ZnCu2I4 (No. 111) | r2SCAN+SOC | E_f: -0.53 eV/atom
MgSiSe3 (R-3) | r²SCAN | E_f: -0.71 eV/atom
Ru2PtCuAl4 (C222) | r2SCAN+SOC | E_f: -0.64 eV/atom
Al3PAs2 (No. 44) | MS2 (remark: doubtful: it includes the strain energy of another functional's geometry) | E_f: -0.65 eV/atom
AlCuZr (No. 187) | HSE | E_f: -0.42 eV/atom
RhRu3 (No. 25) | HSE (remark: doubtful: it includes the strain energy of another functional's geometry) | E_f: 0.02 eV/atom
CuNCO (No. 63) | r2SCAN+D3(BJ) | E_f: 0.34 eV/atom
Zr3SeS2 (No. 155) | DFT-LDA | E_f: -1.77 eV/atom
cadmium titanate (CdTiO3) (No. 161) | GGA-PBEsol | E_f: -2.31 eV/atom [experimental value: CdTiO3 (R-3): formation enthalpy = -1231 kJ/mol, or -2.551 eV/atom (298 K, Barin's thermochemical tables)]
ordered CdBr1.25Cl0.75 (No. 6) | r2SCAN+D4 | E_f: -1.30 eV/atom
Al2GaZnCd (No. 107) | r2SCAN-L (remark: doubtful: it includes the strain energy of another functional's geometry) | E_f: 0.06 eV/atom
SnAlMg6 (No. 123) | LAK | E_f: -0.01 eV/atom
PtNa2S2 (No. 71) | DFT-LDA | E_f: -0.94 eV/atom
Ag2LaSrAs2 (No. 164) | DFT-LDA (remark: doubtful: it includes the strain energy of another functional's geometry) | E_f: -0.81 eV/atom
Pt2RhSc (No. 123) | DFT-LDA | E_f: -0.95 eV/atom
In2AlCo6Sc3 (No. 12) | AM05 (remark: doubtful: it includes the strain energy of another functional's geometry) | E_f: -0.30 eV/atom
WZrS4 (No. 187) | BEEF-vdW | E_f: -1.04 eV/atom
In2Au2Sb (No. 164) | PET-OMAD-S (machine-learned potential) | E_f: -0.12 eV/atom
MgK2Br2I2 (No. 139) | SevenNet-0 (machine-learned potential) | E_f: -1.60 eV/atom
CuGeP2 (No. 122) | vdW-DF3-opt2 | E_f: -0.05 eV/atom
CdBa2TeO6 (No. 148) | WC (remark: doubtful: it includes the strain energy of another functional's geometry) | E_f: -1.96 eV/atom
AlInLi2Se4 (No. 82) | optB86b-vdW (remark: doubtful: it includes the strain energy of another functional's geometry) | E_f: -0.98 eV/atom
Au3NbSe3Te (R3m) | revTPSS (remark: doubtful: it includes the strain energy of another functional's geometry) | E_f: -0.22 eV/atom
Pb3CdS2Se2 (No. 25) | r²SCAN | E_f: -0.66 eV/atom
MoVZr (No. 74) | PET-OMat-S (machine-learned potential) | E_f: -0.12 eV/atom
Ga2RhZn3 (No. 71) | optB86b-vdW (remark: doubtful: it includes the strain energy of another functional's geometry) | E_f: -0.17 eV/atom
Cd3SeTe2 (No. 25) | rev-vdW-DF2 | E_f: -0.52 eV/atom
PbGe4S2Se3 (No. 160) | GGA-PBEsol | E_f: -0.30 eV/atom
Ca2NiPtN (P4/mmm) | HSE | E_f: -0.65 eV/atom
ordered InP0.75Sb0.25 (No. 121) | PET-OMat-S (machine-learned potential) | E_f: -0.17 eV/atom
Bi2ZnMgLi2 (No. 115) | HSE | E_f: -0.41 eV/atom
PtZrHfTe4S2 (No. 8) | HSE (remark: doubtful: it includes the strain energy of another functional's geometry) | E_f: -0.84 eV/atom